DFT results

Q: What does HSE06 give for a Fe-for-vanadium substitution in MgV<sub>2</sub>P<sub>2</sub>O<sub>10</sub> in C2/m (1/6 substitution)?
A: The substitution energy E<sub>sub</sub> is 4.9 eV.

Task: estimate the HISS result for Ni<sub>3</sub>Sb in I4/mmm.
Answer: calculated electronic band gap 0.0 eV

Q: What does r²SCAN give for the quartz-type GeO<sub>2</sub>(10-11) surface (d<sub>slab</sub> = 6.9 Å)?
A: The calculated electronic band gap is 2.3 eV.
When bulk GeO2 (hexagonal, quartz type, P3121) is measured, the band gap is 6.6 eV.

Q: What does rVV10 give for a neutral N interstitial in CaB2N4H16 in C2/m (69-atom cell)?
A: The largest displacement of a host atom is 1.471 Å.

Q: What does PBEsol give for Y<sub>2</sub>Pd<sub>2</sub>Pt<sub>4</sub>Si in C2/m?
A: The calculated electronic band gap is 0.0 eV.

Task: estimate the PET-OMat-S (machine-learned potential) result for MnAl in P4/mmm.
Answer: mean atomic volume 13 Å³ per atom

Q: What does PET-OMat-S (machine-learned potential) give for Pb substituting for Ga in WCr4Ga in F-43m (1 in 4)?
A: The substitution energy E<sub>sub</sub> is 2.1 eV.

Task: estimate the PBEsol result for La<sub>4</sub>CuPdSn<sub>8</sub> in Cm.
Answer: density of electronic states g(E) within roughly 0.4 eV on either side of the Fermi level 0.403 states/eV per atom and mixing enthalpy with respect to Amm2 La<sub>2</sub>CuSn<sub>4</sub> and Amm2 La<sub>2</sub>PdSn<sub>4</sub> -2.355 meV atom⁻¹

Q: What does vdW-DF3-opt1 give for a Bi-for-Al substitution (site 4 of 4) in kyanite (Al<sub>2</sub>SiO<sub>5</sub>) in P-1 (1/8 substitution) (remark: doubtful: the cell isn't fully relaxed)?
A: The calculated widest band gap in the vicinity of the Fermi level is 3.937 eV and the calculated energy of the lowest unoccupied state relative to the highest occupied state is 3.937 eV.
Experimentally, undoped Al2SiO5 (kyanite, P-1) has a band gap of 9.4 eV (300 K, normal-incidence specular reflectance).

Task: estimate the r²SCAN+rVV10 result for GeAs2Te4 in R-3m.
Answer: cell parameter a 4.088 Å and lattice parameter c 40.44 Å
When it is measured, a = 4.083, c = 40.38 Å (trigonal).

Task: estimate the r²SCAN result for the SrPdP(001) surface in P2<sub>1</sub>3 (d<sub>slab</sub> = 6.4 Å).
Answer: surface energy σ 1.0 J/m2

Task: estimate the HSE06 result for the CrBr<sub>2</sub>(001) surface in P4<sub>2</sub>/mnm (d<sub>slab</sub> = 5.6 Å).
Answer: ionization potential 6.8 eV

Q: What does HSE12s give for half-Heusler MnPtSn in F-43m?
A: The density of electronic states g(E) within roughly 0.4 eV on either side of the Fermi level is 0.416 states/eV per atom, the spin polarization ratio near the Fermi energy is -15.32 % and the maximum local spin moment is 4.572 μB.
In the lab, it shows an ordered moment of 3.52 μB (cubic half-Heusler, for Mn, 2 K, powder neutron diffraction).

Q: What does HSE06 give for Ge<sub>4</sub>Si in I4<sub>1</sub>/amd?
A: The calculated electronic band gap is 0.9 eV.
When Ge0.8Si0.2 (alloy, Fd-3m) is measured, the band gap is 0.86 eV (single crystal).

Task: estimate the SevenNet-0 (machine-learned potential) result for a neutral Ca vacancy in CaCuAs in P31m (27-atom cell, from the pure elements).
Answer: ΔE<sub>f</sub> 2.9 eV

Q: What does BEEF-vdW give for the CrB-type TaB(100) surface (d<sub>slab</sub> = 4.9 Å) (remark: doubtful: it includes the strain energy of another functional's geometry)?
A: The surface energy σ is 4.3 J/m2.